When the hafnium titanium niobium oxide Hf$_{2}$TiNbO$_{8}$ in P2, #3 is calculated with GGA-PBEsol, the net magnetic moment is 0.1 μB/atom.

We ran vdW-DF2 on FeCo2Ni4Zn in Pmm2 and found that its net magnetic moment is 1.0 μB/atom.

We ran GGA-PBE on the Fe-Ni compound Fe$_{3}$Ni$_{4}$ in C2/m, #12 (ε$_{biax}$ = -3% in the (100) plane) and found that its net magnetic moment is 1.5 μB/atom.

When the nickel iron selenide NiFeSe$_{2}$ in P$\bar{4}$m2, #115 is calculated with GGA-PBE (remark: not the ground state), the net magnetic moment is 0.4 μB/atom.

When CsMnCl3 in R-3m is calculated with GGA-PBE (remark: not the ground state), the net magnetic moment is 1.0 μB/atom.

When CoPd in Pm-3m (on the lattice of CoFe) is calculated with GGA-PBEsol, the net magnetic moment is 1.1 μB/atom. In the lab, unstrained CoPd (phase not stated) shows a saturation moment per atom of 1.16 μB.

When the manganese titanium oxide MnTiO$_{4}$ in Cmmm, #65 is calculated with r²SCAN (remark: not the ground state), the net magnetic moment is 0.5 μB/atom.

We ran r²SCAN on lithium iron phosphate in Pnma, #62 (ε$_{biax}$ = -2% in the (001) plane) (remark: not the ground state) and found that its net magnetic moment is 0.6 μB/atom. Experiment gives unstrained LiFePO4 (orthorhombic olivine, Pnma) a saturation moment per atom of 0.6286 μB (single crystal, in a saturating field, 5 K, pulsed-field magnetization).

We ran DFT-LDA on Ni3Fe in C2/m and found that its net magnetic moment is 1.1 μB/atom. When Ni3Fe (Pm-3m) is measured, the saturation moment per atom is 1.183 μB (magnetic induction).

When TiReSe4 in P-6m2 is calculated with PBE+D3(BJ), the net magnetic moment is 0.1 μB/atom.

When FeSbO4 in Cmmm (+2.4% uniaxial strain along [010], other dimensions held) is calculated with HSE, the net magnetic moment is 0.0 μB/atom.

When the Ca-Co-Ni-Bi compound CaCoNiBi$_{2}$ in I$\bar{4}$m2, #119 is calculated with r²SCAN, the net magnetic moment is 0.3 μB/atom.